CdC5ONH5Cl2 (#15), holes
functional: HSE06 + SOC
thermopower S with 1e+18 carriers/cm³ at 300 K: 693 μV/K
thermopower S with 1e+19 carriers/cm³ at 300 K: 495 μV/K
thermopower S with 1e+20 carriers/cm³ at 300 K: 299 μV/K
thermopower S with 1e+21 carriers/cm³ at 300 K: 113 μV/K

Ta (elemental tantalum) (#229), at 300 K
functional: r2SCAN
remark: metallic, and in good metals electrons carry most of the heat; the lattice part leaves out scattering by electrons, so may be too high
electronic contribution to the thermal conductivity at 300 K (Wiedemann–Franz law): 51 W m⁻¹ K⁻¹
κL: 93 W m⁻¹ K⁻¹
isotopically pure lattice thermal conductivity: 93 W m⁻¹ K⁻¹
lattice thermal conductivity of a polycrystal with 100 nm grains: 45 W m⁻¹ K⁻¹
lattice thermal diffusivity: 42 mm²/s
CV per unit volume: 2.23 MJ/(m³ K)
specific-heat-weighted anharmonic phonon linewidth in percent of frequency: 0.25
experiment: thermal conductivity 54.4 W/(m K) (annealed)

BaLa2Ta2N6 (#139)
functional: r2SCAN
Δa/a (%) per 1% ΔV/V: 0.27
Δc/c (%) per 1% ΔV/V: 0.45

C15 CaAl2 (#227)
functional: r2SCAN
(1/ρ)(dρ/dT) at 300 K: 0.39 % per K
ρ(77 K): 0.99 uOhm cm
8 nm wire resistivity at 300 K along the best of three axes: 28 uOhm cm
electronic mean free path λ at T = 300 K weighted by contribution to the current: 12 nm
Drude lifetime τD at T = 300 K: 13 fs
electronic contribution to the thermal conductivity at 300 K (Wiedemann–Franz law): 73 W m⁻¹ K⁻¹

Sr2Cu2ZnO2Se2 (I4/mmm), electrons
functional: HSE06 + SOC
thermopower S with 1e+18 carriers/cm³ at 900 K: -429 μV/K
thermopower S with 1e+19 carriers/cm³ at 900 K: -237 μV/K
thermopower S with 1e+20 carriers/cm³ at 900 K: -87 μV/K

LiCa4B3N6 (Im-3m), holes
functional: HSE06 + SOC
highest power factor normalised by the relaxation time at 300 K: 11 ×10¹⁰ W/(m K² s)
highest power factor normalised by the relaxation time at 600 K: 30 ×10¹⁰ W/(m K² s)
highest power factor normalised by the relaxation time at 900 K: 51 ×10¹⁰ W/(m K² s)

SrYO(BO3) (#62), holes
functional: HSE06 + SOC
thermopower S with 1e+18 carriers/cm³ at 900 K: 817 μV/K
thermopower S with 1e+19 carriers/cm³ at 900 K: 618 μV/K
thermopower S with 1e+20 carriers/cm³ at 900 K: 420 μV/K
thermopower S with 1e+21 carriers/cm³ at 900 K: 224 μV/K

YBi2InO6 (P21/c), at 600 K
functional: r2SCAN
ω at 50% κph accumulation (100 nm grains): 61 cm^-1
ω at 90% κph accumulation (100 nm grains): 204 cm^-1

LaCu3Rh4O12 (Im-3)
functional: r2SCAN
remark: without LO-TO splitting
ω_max(Γ): 664 cm^-1

Ba4Bi2O (#107), holes
functional: HSE06 + SOC
thermopower S with 1e+18 carriers/cm³ at 300 K: 325 μV/K
thermopower S with 1e+19 carriers/cm³ at 300 K: 151 μV/K
thermopower S with 1e+20 carriers/cm³ at 300 K: 38 μV/K

Y2CoGa8 (P4/mmm)
functional: r2SCAN
largest phonon frequency in the Brillouin zone: 255 cm^-1
phonon band centre: 147 cm^-1
Debye temperature from the mean phonon frequency: 281 K
largest gap in the phonon spectrum: 0 cm^-1
zero-point vibrational energy: 27.3 meV/atom
cv at 298 K: 0.329 J/(g K)
experiment: Debye temperature 349 K (tetragonal, single crystal, calorimetric, heat capacity)

MgV4S8 (F-43m), at 600 K
functional: r2SCAN
frequency ω at which the normalized cumulative κL reaches 50%: 57 cm^-1
frequency ω at which the normalized cumulative κL reaches 90%: 101 cm^-1

NiSi (Pmmn), at 600 K
functional: r2SCAN
ω at 50% κph accumulation (100 nm grains): 116 cm^-1
ω at 90% κph accumulation (100 nm grains): 207 cm^-1

Ca5Pd6Ge6 (#229)
functional: r2SCAN
plasma frequency: 3.9 eV
rms electron speed at EF: 0.64 ×10⁶ m/s
total density of states at EF (spin up + spin down): 0.29 per eV per atom
transport e-ph coupling strength (λtr): 0.26
λtr-weighted median phonon energy: 14 meV
phonon energy ħω below which 50% of the resistivity ρ(77 K) arises: 12 meV

YCuSnSeS2 (#63)
functional: r2SCAN + SOC
remark: The undoped crystal's own electrons and holes change the coefficient by 10 μV/K or more up to 10¹⁸ per cm³ at 900 K, and the second set's often at heavier doping and lower temperature too. Those values hang on the gap, and on giving electrons and holes the same relaxation time. r2SCAN usually makes a gap too narrow. HSE06 gives these bands a gap of 1.69 eV
thermoelectric power of the undoped crystal parallel to the a axis at 600 K: -409 μV/K
thermoelectric power of the undoped crystal parallel to the a axis at 900 K: -260 μV/K
intrinsic Seebeck coefficient along the b axis at 600 K: -423 μV/K
intrinsic Seebeck coefficient along the b axis at 900 K: -368 μV/K
Seebeck coefficient Sc of the undoped material at 600 K: -552 μV/K
Seebeck coefficient Sc of the undoped material at 900 K: -314 μV/K

Y4Al4O11 (#6)
functional: r2SCAN
max. EO coefficient rij: 6.06 pm/V
max. electro-optic FOM (n³r): 61.0 pm/V
maximum electro-optic figure of merit n³r/ε (ε along the field): 3.20 pm/V